DFT results

Formula	Space group	System	Method	Remark	Result	measured
MnCo2Fe9	P4/mmm	-	HSE06 hybrid DFT	doubtful: the cell isn't fully relaxed	mean atomic volume 13 Å3/atom	-
Na4UO5	I4/m	-	HSE06 hybrid DFT	-	calculated band gap 4.1 eV	-
Ga4AlAs3Sb2	Imm2	+1.5% biaxial strain in (100), no Poisson relaxation	r2SCAN meta-GGA	-	energy difference ΔE with respect to the unstrained lattice 5.204 meV per atom; mean biaxial stress (tension positive) 2.239 GPa	-
NaInHfF6	P312	(10-10) in-plane biaxial strain of +2%	LC-ωPBE	-	calculated band gap 10.7 eV	-
CaCdOS	P63mc	-	r2SCAN meta-GGA	-	mean atomic volume 20 Å3/atom	-
H6SeSBr2	R3m	-0.5% biaxial strain in the (0001) plane	r²SCAN+D3(BJ)	doubtful: it relaxed to a cell whose proportions differ from the given one's by over 8%	mean atomic volume 15 Å3/atom	-
CoAsS	P21/c	-	r2SCAN meta-GGA	-	ρ 6.264 g/cm³; nearest-neighbor distance averaged over all atoms 2.269 Å; lattice parameter a 5.732 Å; unit-cell edge length b 5.552 Å; c-axis length 5.722 Å; conventional unit cell angle β 105.0 °	CoAsS (Pca21): density = 6.33 g/cm³
CH6N3O4Re	P-1	at a pressure of 2 GPa	r²SCAN+D3(BJ)	-	onset of the high-absorption region (α ≥ 10/μm) 4.522 eV; reflectance at 589 nm 11.00 %; index of refraction n for 589 nm light 1.992; imaginary refractive index (589 nm) 0.000; index of refraction n for 193 nm light 2.076; imaginary refractive index (193 nm) 0.570	-
Mg3Pt3Ga2	Immm	-	DFT-LDA	-	average DOS within approximately ±0.2 eV of the Fermi level 0.281 states/eV per atom	-
Ga7PAs2Sb4	R3m	-	MS1	doubtful: it includes the strain energy of another functional's geometry	enthalpy of formation -0.2 eV/atom	-
ScPd5As	P4/mmm	-	MACE-MPA-0 (machine-learned potential)	-	bulk modulus B0 138 GPa	-
VSnTeS2Se	Cm	-	HSE03	-	magnetization M 0.2 μ_B/atom	-
C7H7BrO4	P-1	-	rVV10	-	GH 5.79 GPa; Young's modulus (Voigt–Reuss–Hill average) 15.40 GPa; Poisson's ratio (Voigt–Reuss–Hill average) 0.329	-
LaFCl2	R3m	at a pressure of 8 GPa	HSE06+D3	doubtful: two programs disagree under rev-vdW-DF2	calculated band gap 5.3 eV	-
CuNi3S4	P-43m	-	r2SCAN meta-GGA	-	average DOS within approximately ±0.2 eV of the Fermi level 0.942 states/eV per atom; GH 24.22 GPa; Young's modulus (Voigt–Reuss–Hill average) 63.11 GPa; C11 95.54 GPa; C12 32.20 GPa; C44 20.23 GPa	-
RbLiIrCl6	P312	-	MVS	-	average DOS within approximately ±0.2 eV of the Fermi level 0.660 states/eV per atom; DOS spin polarization near EF -98.22 %; largest on-site spin moment 0.565 μ_B	-
AgCNS	C2/c	-1.5% biaxial strain in (100), no Poisson relaxation	LC-ωPBE	-	calculated smallest valence-to-conduction band gap at the same k-point 8.802 eV	-
CoAuAl	F-43m	-	PET-OMat-S (machine-learned potential)	not the ground state	C11 96.38 GPa; C12 113.8 GPa; C44 -12.49 GPa	-
Cr6WSi	Pm-3	-	HSE06 hybrid DFT	-	bulk modulus B0 281 GPa	-
AgAu2PSe4	I-42m	-	WC	-	mean atomic volume 24 Å3/atom	-
TiCu3Al8	C222	-	DFT (PBEsol)	-	average DOS within approximately ±0.4 eV of the Fermi level 0.415 states/eV per atom	-
Au2Co2TeO6	C2/m	+3% biaxial strain in the (010) plane	optB86b-vdW+SOC	-	average DOS within approximately ±0.4 eV of the Fermi level 0.560 states/eV per atom; largest on-site spin moment 2.528 μ_B; largest orbital moment magnitude on any atom 0.212 μ_B	-
AgCdSbS4	I-4	-	DFT-LDA	doubtful: it relaxed to a cell whose proportions differ from the given one's by over 8%	C44 23.32 GPa; Poisson's ratio (Voigt–Reuss–Hill average) 0.332; isotropic aggregate VP 3.200 km s⁻¹; S-wave velocity of the polycrystalline material 1.605 km s⁻¹; ΘD (elastic) 187.5 K	-
CaPt3Si2	P6/mmm	-	r2SCAN meta-GGA	-	bulk modulus B0 164 GPa	-
Ba3As2Bi	P-62m	-	HSE06 hybrid DFT	-	calculated band gap 0.6 eV	-
CsKSe	P4/nmm	-	r2SCAN meta-GGA	-	onset of the high-absorption region (α ≥ 10/μm) 3.535 eV; reflectance at 589 nm 12.21 %; index of refraction n for 589 nm light 2.074; imaginary refractive index (589 nm) 0.000; index of refraction n for 193 nm light 1.246; imaginary refractive index (193 nm) 1.043	-
Co2Ag	I4/mmm	-	vdW-DF-cx	-	magnetization M 1.1 μ_B/atom	-
strontium tin oxide	Imma	(100) in-plane biaxial strain of +2%	DFT (PBEsol)	-	mean atomic volume 14 Å3/atom	unstrained SrSnO3 (Pnma): volume = 13.13 Å³/atom (diffraction)
Hf3PdCoPtAl3	P-6	-	r2SCAN meta-GGA	-	ρ 10.87 g/cm³; nearest-neighbor distance averaged over all atoms 2.601 Å; lattice parameter a 7.108 Å; c-axis length 3.410 Å; mean bond length between the Pt site and its 6 nearest neighbours 2.540 Å	-
hafnium mononitride	P-62m	(0001) in-plane biaxial strain of +1.5%	r2SCAN meta-GGA	-	lattice parameter a 5.459 Å; c-axis length 3.004 Å; ρ 12.37 g/cm³; nearest-neighbor distance averaged over all atoms 2.210 Å; minimum first-shell distance around Hf 2.194 Å; distance from hafnium to the furthest atom in its first coordination sphere 2.242 Å	unstrained HfN (Fm-3m): density = 14 g/cm³
aluminium	-	[001]–[110] shear strain: +1.12%	HISS	-	average DOS within approximately ±0.2 eV of the Fermi level 0.330 states/eV per atom; mean magnitude of the group velocity on the Fermi surface 16.49 10⁵ m/s	-
Nb2PtAl3	R-3m	-	DFT (PBEsol)	-	mean atomic volume 15 Å3/atom	-